Computed values

Ba$_2$Mg$_3$O$_5$ [No. 47] by r²SCAN -> atomic volume 14.0 Å^3/atom
ScNb$_2$C$_2$ [No. 166] by PBEsol -> atomic volume 13.2 Å^3/atom
La2Tc3O9 [Imma] by HSE06 -> atomic volume 13.0 Å^3/atom
Mn$_3$MoN$_4$ [No. 166] by r²SCAN -> atomic volume 9.6 Å^3/atom
Ge$_3$MoO$_6$ [No. 206] by r2SCAN+U -> atomic volume 12.9 Å^3/atom
BaCaS$_2$ [No. 166] by r²SCAN -> atomic volume 27.9 Å^3/atom
Y$_3$O$_4$ [No. 227] by r²SCAN -> atomic volume 15.6 Å^3/atom
CaBi$_2$SiO$_6$ [No. 19] by r²SCAN -> atomic volume 14.6 Å^3/atom
VSe$_2$ [No. 205] by r2SCAN+rVV10 -> atomic volume 20.1 Å^3/atom
V2O5 [C2/c] by r²SCAN -> atomic volume 14.6 Å^3/atom; vs measured: V2O5 (Pmmn): volume 12.91 Å³/atom (diffraction)
ZnGa$_2$SiO$_6$ [No. 39] by r²SCAN -> atomic volume 10.1 Å^3/atom
K$_3$Rh$_2$ [No. 143] by r²SCAN -> atomic volume 49.7 Å^3/atom
KLaReTcO$_6$ [No. 187] by HSE06 -> atomic volume 12.8 Å^3/atom
GeTaSe$_4$ [No. 4] by r2SCAN+rVV10 -> atomic volume 23.1 Å^3/atom
BiGeSe$_4$ [No. 194] by r2SCAN+rVV10 -> atomic volume 25.3 Å^3/atom
ZrRuO$_4$ [No. 10] by r²SCAN -> atomic volume 11.6 Å^3/atom
Ga2O(CN2)2 [Cm] by r2SCAN+rVV10 -> atomic volume 14.1 Å^3/atom
Ta$_3$CoB$_4$ [No. 59] by r²SCAN -> atomic volume 10.4 Å^3/atom
Cs$_2$GeSi [No. 112] by r²SCAN -> atomic volume 40.0 Å^3/atom
CoSi$_2$Bi [No. 2] by r2SCAN+rVV10 -> atomic volume 18.2 Å^3/atom
BaMn2Cr2F12 [Pn-3m] by r²SCAN -> atomic volume 15.3 Å^3/atom
Li$_2$Se [No. 12] by r²SCAN -> atomic volume 18.1 Å^3/atom; vs measured: Li2Se (Fm-3m): volume 18.05 Å³/atom (diffraction)
Ca2Au2O3 [Cmme] by r²SCAN -> atomic volume 16.3 Å^3/atom
Ba3RuP3 [C2/m] by r²SCAN -> atomic volume 31.0 Å^3/atom
Nb$_2$FeCo [No. 12] by r²SCAN -> atomic volume 14.5 Å^3/atom
Sc2GeSe5 [P-1] by r2SCAN+rVV10 -> atomic volume 24.5 Å^3/atom
YZn2 [Imma] by r²SCAN -> atomic volume 19.7 Å^3/atom
VAsO$_5$ [No. 5] by r²SCAN -> atomic volume 14.8 Å^3/atom; vs measured: VAsO5 (P21/c): volume 11.92 Å³/atom (298 K, diffraction)
Zr$_3$CO$_4$ [No. 12] by r2SCAN+rVV10 -> atomic volume 11.9 Å^3/atom
BiGeS$_4$ [No. 12] by r2SCAN+rVV10 -> atomic volume 23.3 Å^3/atom
Hf$_2$PNS [No. 166] by r2SCAN+rVV10 -> atomic volume 17.4 Å^3/atom
SrSb$_2$ [No. 11] by r2SCAN+rVV10 -> atomic volume 31.9 Å^3/atom